Calculated properties

crystal  space group  theory  volume [Å³ per atom]  measured
InNTi2 MAX phase  -  r2SCAN  14  -
Zr-In compound ZrIn3  #139  r2SCAN  22  -
rocksalt manganese monoxide  #225  r2SCAN+U  11  volume 10.98 Å³/atom (diffraction)
Ba-Pd-Sn compound BaPd2Sn  #59  r2SCAN  26  -